crystal & symmetry & case & functional & remark & result & expt. \\
\hline
Co6SiGe2 & P-62m & - & HSE06 & doubtful & formation energy per atom -0.1 eV per atom & - \\
ThAg$_2$Rb$_2$S$_4$ & C2/m, No. 12 & - & HSE06 & - & calculated band gap 2.4 eV & - \\
chalcopyrite SnCdAs$_2$ & - & -0.5% biaxial strain in the (100) plane & LDA & - & calculated band gap 0.0 eV & unstrained SnCdAs2 (I-42d): band gap 0.26 eV \\
MnP-type WP & Pnma & +2% biaxial strain in the (010) plane & HSE06 & - & calculated band gap 0.0 eV & unstrained WP (Pnma): band gap 0 eV (a metal, no gap) \\